ordered InSe0.25S0.75 (Pmn2_1, orthorhombic) | r²SCAN+rVV10 | volume per atom: 30.2 Å^3/atom
BPH (P-3m1, trigonal) | r2SCAN meta-GGA | volume per atom: 11.9 Å^3/atom
Pb2Sb3O9Cl (R-3) | HSE06+D3 | volume per atom: 16.3 Å^3/atom
LaCu3Al4O12 (Im-3) | r2SCAN meta-GGA | volume per atom: 9.2 Å^3/atom
Sr2Mg2ON2 (R-3m, rhombohedral) | r2SCAN meta-GGA | volume per atom: 15.1 Å^3/atom
Ca2CdO3 (Fddd) | r2SCAN meta-GGA | volume per atom: 13.5 Å^3/atom
TiV2CrTc2 (Cmmm) | r2SCAN meta-GGA | volume per atom: 13.8 Å^3/atom
Mn2SnO6 (P-31m) | r2SCAN meta-GGA | volume per atom: 10.0 Å^3/atom
RbBa3TaO6 (R-3c, rhombohedral) | r2SCAN meta-GGA | volume per atom: 17.9 Å^3/atom
ZnSn2Se5 (P-1, triclinic) | r²SCAN+rVV10 | volume per atom: 25.1 Å^3/atom
Nb3Rh2B4 (Immm, orthorhombic) | r2SCAN meta-GGA | volume per atom: 11.2 Å^3/atom
Heusler Co2FeSi | r2SCAN meta-GGA | volume per atom: 10.9 Å^3/atom
PbHg6Al8Te20 (P1, triclinic) | r²SCAN+rVV10 | volume per atom: 32.7 Å^3/atom
Li3NiFeSc3O8 (C2, monoclinic) | r²SCAN+U | volume per atom: 9.9 Å^3/atom
BaPtZn (P213) | r2SCAN meta-GGA | volume per atom: 26.9 Å^3/atom
RbBaZrNbO6 (P4_2/mmc, tetragonal) | r2SCAN meta-GGA | volume per atom: 14.1 Å^3/atom
HfTaC2 (P63/mmc) | r2SCAN meta-GGA | volume per atom: 11.7 Å^3/atom
Zr2Ni2InSb (P-4m2) | DFT-LDA | volume per atom: 18.1 Å^3/atom
SrMgSi4O10 (P4/ncc, tetragonal) | r2SCAN meta-GGA | volume per atom: 13.5 Å^3/atom
BaAgCuTe2 (P3m1, trigonal) | HSE06+D3 | volume per atom: 27.8 Å^3/atom
RbAgCuVTe4 (Ama2, orthorhombic) | r2SCAN meta-GGA | volume per atom: 32.7 Å^3/atom
AgMo3O10 (P2/c, monoclinic) | r²SCAN+U | volume per atom: 13.7 Å^3/atom
Au3VTe4 (P-43m, cubic) | r²SCAN+rVV10 | volume per atom: 29.4 Å^3/atom
Ca2CdIn(OH)S4 (P-3m1, trigonal) | HSEsol | volume per atom: 19.1 Å^3/atom
CsTi9N12 (C2/m, monoclinic) | r²SCAN+rVV10 | volume per atom: 13.1 Å^3/atom
Nb2ZnN (Cmcm) | r2SCAN meta-GGA | volume per atom: 13.6 Å^3/atom
YNiSn (Pnma, orthorhombic) | r2SCAN meta-GGA | volume per atom: 20.2 Å^3/atom [lab value: volume = 20.30 Å³/atom (diffraction)]
Cs16Ag7Bi8IrBr48 (I4/m, tetragonal) | HSEsol | volume per atom: 34.8 Å^3/atom
Tm2Rh3Ge (R-3m, rhombohedral) | r2SCAN meta-GGA | volume per atom: 17.1 Å^3/atom
Ir2TiGe (Fm-3m, cubic) | r2SCAN meta-GGA | volume per atom: 14.7 Å^3/atom
Zr4GeSi (P4/mcc) | r2SCAN meta-GGA | volume per atom: 19.7 Å^3/atom
RbInO2 (R-3m, rhombohedral) | HSE06 hybrid DFT | volume per atom: 15.5 Å^3/atom